With HSE06+D3(BJ), we obtain for Bi4Se2S (space group R-3m) (at 4.5 GPa) a computed bandgap energy of 0.00 eV.

With DFT-r2SCAN, we obtain for CO2 (space group Ibam) a static dielectric constant κ of 8.6. When CO2 (Pa-3) is measured, the static permittivity is 2.12 (polycrystal, 96% dense, time-domain reflectometry).

Calculations on Ga3Al2Sb5 (gallium aluminum antimonide) (space group C2) with PET-OMat-S (machine-learned potential) yield an average volume per atom of 30.1 Å³ per atom.

With DFT-HSE06, we obtain for SnHgAg2Se3S (space group Cm) an average volume per atom of 27.4 Å³ per atom.

With SevenNet-0 (machine-learned potential), we obtain for Ag2ZnTiS4 (silver zinc titanium sulfide) (space group I-4) an average volume per atom of 22.4 Å³ per atom.

With HSEsol+SOC, we obtain for intermetallic Rh3Al (space group Pm-3m) an average volume per atom of 13.2 Å³ per atom.

With PBEsol+U, we obtain for Cu3Y2AlO6 (copper yttrium aluminum oxide) (space group C2/m) (remark: doubtful: it includes the strain energy of another functional's geometry) an enthalpy of mixing ΔH_mix from the R-3m end members CuAlO2 and CuYO2 of 68.56 meV per atom.

Calculations on Si3C (space group Imm2) with mBEEF yield a N(E) within ~0.2 eV of EF of 0.086 states/eV per atom.

With DFT-r2SCAN, we obtain for RbYS2 (rubidium yttrium sulfide) (space group P-3m1) an average volume per atom of 27.7 Å³ per atom. Experiment gives RbYS2 (R-3m) a volume of 26.95 Å³/atom (302 K, diffraction).

With DFT-HSE06, we obtain for MgBa2SeO6 (space group Fm-3m) (remark: without LO-TO splitting) a maximum zone-center phonon frequency (no LO-TO splitting) of 704 cm^-1.

Calculations on Co4La2Sb3As (space group Amm2) with DFT-r2SCAN yield a minimum optical phonon frequency ω_min at the Γ point (imaginary modes negative) of 69.25 cm^-1.

With DFT (LDA), we obtain for In2Ga2AlSb5 (indium gallium aluminum antimonide) (space group R3m) (remark: doubtful: it includes the strain energy of another functional's geometry) a ΔHf of -0.08 eV/atom.

Calculations on intermetallic Sc2RuIn (space group P4/mmm) (at 1.5 GPa) with DFT-r2SCAN yield a ΔV/V0 of -1.453 %.

With DFT (LDA), we obtain for Pd3CuAg2O6 (space group P2/m) a N(E) within ~0.4 eV of EF of 0.434 states/eV per atom.

With r²SCAN+D3(BJ), we obtain for Pt3S2Se2Te2 (space group P3m1) a minimum optical phonon frequency ω_min at the Γ point (imaginary modes negative) of 27.63 cm^-1.

With HISS, we obtain for intermetallic MnCo4Ga3 (space group R-3m) (-2.4% biaxial strain in the (0001) plane) a computed bandgap energy of 0.00 eV.

Calculations on ZrNiSn (space group P63mc) with DFT-PBEsol yield a N(E) within ~0.2 eV of EF of 0.252 states/eV per atom, an isotropic shear modulus μ (Hill approximation) of 72.59 GPa, a Young's modulus (Voigt–Reuss–Hill average) of 183.3 GPa, an elastic stiffness c11 of 238.6 GPa, an elastic stiffness c12 of 109.1 GPa and an elastic stiffness c13 of 79.63 GPa. Experimentally, ZrNiSn (half-Heusler, F-43m) has a shear modulus of 85 GPa (isotropic polycrystal, printed as c44, RUS) and a Young's modulus of 214 GPa (polycrystal, RUS).

With r²SCAN+D3(BJ), we obtain for LaFBrI (space group R3m) (remark: without LO-TO splitting) a maximum zone-center phonon frequency (no LO-TO splitting) of 287 cm^-1.

With PET-OMAD-S+D3(BJ) (machine-learned potential), we obtain for BeSe (beryllium selenide) (space group P4/nmm) (+1% uniaxial strain along [100], other dimensions held) (remark: without LO-TO splitting) a maximum zone-center phonon frequency (no LO-TO splitting) of 616 cm^-1. Experiment gives BeSe (F-43m) a highest zone-centre phonon of 501 cm⁻¹ (film, Raman scattering).

Calculations on ScIn3Se6 (scandium indium selenide) (space group R3m) with DFT (LDA) yield a computed minimum direct band gap of 0.575 eV.

With MACE-MPA-0 (machine-learned potential), we obtain for intermetallic Pt2IrAg (space group Pmmm) a ΔHf of 0.14 eV/atom.

Calculations on Zr2Pt2S2Te3Se3 (space group Cm) with HSE06+D3(BJ) yield a computed bandgap energy of 0.00 eV.

Calculations on intermetallic SrIrNiZn (space group R3m) with MACE-MPA-0 (machine-learned potential) yield a minimum optical phonon frequency ω_min at the Γ point (imaginary modes negative) of 64.57 cm^-1.

With PBEsol+D3, we obtain for Ba2AuP (space group R-3m) (remark: without LO-TO splitting) a maximum zone-center phonon frequency (no LO-TO splitting) of 198 cm^-1.

With DFT-r2SCAN, we obtain for Ag2SiS2Te (space group Imm2) a hole eff. mass (directional harmonic avg.) of 0.344 mₑ.

Calculations on TiN (titanium nitride) (space group P63/mmc) with DFT-PBEsol (remark: without LO-TO splitting) yield a maximum zone-center phonon frequency (no LO-TO splitting) of 654 cm^-1.

With rVV10, we obtain for Ge3Bi2Se2Te4 (space group R3m) an average volume per atom of 30.5 Å³ per atom.

Calculations on Ga2PSb (space group R3m) (+2.4% biaxial strain in the (0001) plane) with DFT-PBEsol yield a strain energy per atom of 11.57 meV per atom and a mean in-plane stress σ∥ (positive = tensile) of 3.063 GPa.

With BEEF-vdW, we obtain for MgGa2SeSTe2 (space group P1) a shear sound speed (polycrystalline) of 2.026 km s⁻¹ and a Debye temperature derived from elastic moduli of 217.4 K.

Calculations on MgCdZn2Te4 (space group R3m) with DFT-PBEsol yield a Debye temperature derived from elastic moduli of 189.3 K.

With DFT-HSE06, we obtain for HgNaSbSe4 (space group I-4) a computed bandgap energy of 2.08 eV.

With DFT-PBEsol, we obtain for BaMg3La2 (space group P4/mmm) an intrinsic resistivity at 300 K of 75.6 micro-ohm cm.